Simulation summary

compound  symmetry  functional  result  measured
hieratite (potassium hexafluorosilicate)  -  HSE06, on the structure from r²SCAN+rVV10  ion-clamped dielectric constant from the HSE06 hybrid functional 1.87  -
CsPbI3  Cmcm  r²SCAN+rVV10  formation energy from the elements -1.2 eV/atom  CsPbI3 (Pnma): formation enthalpy -538.9 kJ/mol, or -1.117 eV/atom (solution calorimetry in DMSO)